Simulation summary

ZrNbV2N4 (space group Pmm2); PBEsol; incompressibility 316 GPa
Nb1 Ta1 V1 (space group No. 74); SevenNet-0 (machine-learned potential); incompressibility 172 GPa
Cs2NaLiMn2Te4 (space group C222); PET-OMat-S (machine-learned potential) (remark: not the ground state); incompressibility 16 GPa
La2Fe2AlSiC (space group Cm); HSE06; incompressibility 87 GPa
La4 S3 Sb2 (space group No. 164); optB88-vdW; incompressibility 35 GPa
ZrNbSn2Sb2 (space group P4mm); HSE12; incompressibility 111 GPa
As1 In5 N1 P3 (space group No. 44); GFN1-xTB (tight binding); incompressibility 64 GPa
Al1 Mg2 Na1 Te4 (space group No. 121); PET-MAD-S 1.6 (machine-learned potential); incompressibility 32 GPa
Ru; r2SCAN; incompressibility 341 GPa [observed: bulk modulus = 348 GPa (hcp, powder, 300 K, diamond-anvil cell x-ray diffraction)]
Pd3 S2 Sn2 (space group No. 166); PET-OMat-S (machine-learned potential); incompressibility 67 GPa
Ag1 Ni1 Ti4 (space group No. 65); PBEsol; incompressibility 140 GPa
YMnAl2 (space group Cmcm); PBEsol; incompressibility 83 GPa
LuScAs2O8 (space group I-4m2); PBEsol; incompressibility 149 GPa
Zn2SeTe (space group P4/mmm); vdW-DF2; incompressibility 51 GPa
Ag1 Au1 Nb10 (space group No. 12); PBEsol; incompressibility 187 GPa
Cu; PET-OMAD-S (machine-learned potential); incompressibility 152 GPa [observed: bulk modulus = 135.3 GPa (single crystal, from literature single-crystal elastic constants)]
As1 Cs1 Sr1 (space group No. 129); PBEsol; incompressibility 19 GPa
Cl6 Fe1 Li1 (space group No. 2); r2SCAN; incompressibility 21 GPa
CoAl3 (space group Cmcm); PBEsol; incompressibility 128 GPa
Ca2MgAsSb (space group Cmc21); SevenNet-0 (machine-learned potential); incompressibility 36 GPa
Pd1 Pt3 Si4 Zn2 (space group No. 5); PET-OMat-S (machine-learned potential); incompressibility 136 GPa
Br2 I2 In1 Pb1 Tl1 (space group No. 8); PBEsol; incompressibility 17 GPa
Ca1 Cd3 Ru2 Zn6 (space group No. 160); PET-OMAD-S (machine-learned potential); incompressibility 102 GPa
Li1 Mg1 Na1 S2 (space group No. 156); PET-MAD-S 1.6 (machine-learned potential); incompressibility 37 GPa